First-principles data

Within HSE06, body-centered cubic elemental tin (remark: doubtful: it includes the strain energy of another functional's geometry) is found to have an E − E(diamond structure) of 169.1 meV atom⁻¹.
Within PBEsol, tetragonal CoGeNi₂ in #123 is found to have a compression modulus of 221 GPa.
Mg2RuAl in P63/mmc was studied in PET-OMAD-S (machine-learned potential), where its VRH shear modulus G equals 38.94 GPa, its isotropic Young's modulus in the Voigt–Reuss–Hill (VRH) scheme equals 101.7 GPa, its C11 equals 157.5 GPa, its C12 equals 84.60 GPa, its C13 equals 56.45 GPa and its C33 equals 104.7 GPa.
Within PET-OMat-S (machine-learned potential), rhombohedral Co₅FePd in #160 (ε_[112̄0] = -2.4%, uniaxial) is found to have an average volume per atom of 11.6 Å³/atom.
rhombohedral C₂KO₆Sc in #148 was studied in HSE06+BSE, where its binding energy of the first direct exciton equals 1.933 eV, its first bright exciton energy EX equals 4.656 eV, its threshold energy for strong absorption (10 per micrometer) equals 4.613 eV, its reflectance at 589 nm equals 7.777 % and its index of refraction at 589 nm equals 1.773.
Within rVV10, C2N2S2Se in Pnma (at 1 GPa) is found to have an average volume per atom of 18.1 Å³/atom. Experiment gives C2N2S2Se (Pnma) at ambient pressure a volume of 20.39 Å³/atom (diffraction).
rhombohedral LaMgOP in #166 was studied in r2SCAN, where its formation energy from the elements equals -2.29 eV atom⁻¹.
rhombohedral CaFeO₆Sc₂ in #148 was studied in r2SCAN, where its unit-cell edge length a equals 5.520 Å, its cell length c equals 13.37 Å, its ρ equals 3.980 g/cm3 and its average distance from each atom to its closest neighbor equals 1.976 Å.
Within PBEsol, Au2SiSe3 in Cc (remark: doubtful) is found to have a direction-averaged optical dielectric constant of 12.72 and a zero-frequency electronic refractive index (directional average) of 3.567.
hexagonal Ga₂GdLaNi₄ in #187 (at 4 GPa) was studied in r2SCAN, where its theoretical band gap equals 0.00 eV.
orthorhombic zirconium triselenide (ZrSe₃) in #63 was studied in GFN1-xTB (tight binding), where its average volume per atom equals 22.1 Å³/atom. In the lab, ZrSe3 (P21/m) shows a volume of 23.74 Å³/atom (diffraction).
Within r2SCAN, rhombohedral CaSSeY in #160 is found to have a unit-cell edge length a of 4.015 Å, a cell length c of 20.04 Å, a ρ of 4.274 g/cm3 and an average distance from each atom to its closest neighbor of 2.823 Å.
trigonal NiPd₂Si₂ in #156 was studied in PET-OMat-S (machine-learned potential), where its lowest q = 0 optical phonon frequency ν_opt (minus sign if imaginary) equals 54.15 cm⁻¹.
Within MACE-MPA-0 (machine-learned potential), orthorhombic HgPbSe₂ in #26 is found to have a formation energy from the elements of -0.31 eV atom⁻¹.
Within rVV10, triclinic C₆H₁₀Cl₄N₄Pt in #2 (at 2 GPa) (remark: doubtful) is found to have an orientationally averaged effective hole mass (harmonic average) of 2.904 mₑ.
NpAlGa in P63/mmc was studied in PBEsol+SOC, where its net magnetic moment μ equals 1.02 μB/atom.
tetragonal In₂N₄ScY in #119 (lattice fixed to that of YScGa₂N₄) was studied in HSE06, where its theoretical smallest direct gap equals 3.213 eV and its median energy of optical transitions equals 7.523 eV.
Within r2SCAN, orthorhombic HfRh₅ in #65 ((100)-plane biaxial strain: +1.5%) is found to have a theoretical band gap of 0.00 eV.
Within PBEsol, orthorhombic NO₂TiY in #24 is found to have a polycrystalline shear wave velocity of 4.305 km/s and an elastic-constant Debye temperature TD of 636.7 K.
tetragonal InMgSbSn in #99 was studied in PET-MAD-S 1.6 (machine-learned potential), where its average volume per atom equals 25.5 Å³/atom.
GdCoGe3 in Pmn21 was studied in r2SCAN, where its Poisson's ratio (Hill) equals 0.250, its longitudinal wave velocity of the polycrystalline aggregate equals 4.777 km/s, its polycrystalline shear wave velocity equals 2.759 km/s and its elastic-constant Debye temperature TD equals 347.2 K.
tetragonal BeGa₂Te₄ in #82 was studied in GLLB-SC, where its theoretical band gap equals 1.56 eV.
tetragonal Br₅IrK₂ in #123 was studied in r2SCAN, where its formation energy from the elements equals -1.22 eV atom⁻¹.
Within r2SCAN, trigonal Cl₃CsNa₂ in #164 is found to have an average volume per atom of 27.6 Å³/atom.
tetragonal PbS₂Sn in #123 was studied in r2SCAN+SOC, where its formation energy from the elements equals -0.48 eV atom⁻¹.
La2Ni4GeSb3 in P-4m2 was studied in HSE06, where its theoretical band gap equals 0.00 eV.
hexagonal LiO₂Y in #194 was studied in AM05, where its conduction-band effective mass equals 0.50 mₑ.
Within r2SCAN, Li7Al3 in C2/m is found to have a ⟨d⟩ from the Li site to its 12 NNs of 2.878 Å.
rhombohedral S₁₂WY₆ in #148 was studied in PET-OMAD-S (machine-learned potential) (remark: without LO-TO splitting), where its highest Γ-point phonon frequency equals 402 cm⁻¹.
orthorhombic AgTe₂Zn in #38 was studied in BEEF-vdW (remark: doubtful: it includes the strain energy of another functional's geometry), where its formation energy from the elements equals -0.14 eV atom⁻¹.
orthorhombic CdFeGa₅ in #40 was studied in PBEsol, where its average volume per atom equals 15.8 Å³/atom.
monoclinic Al₂C₂Ta in #15 was studied in HSE06, where its elastic-constant Debye temperature TD equals 495.6 K.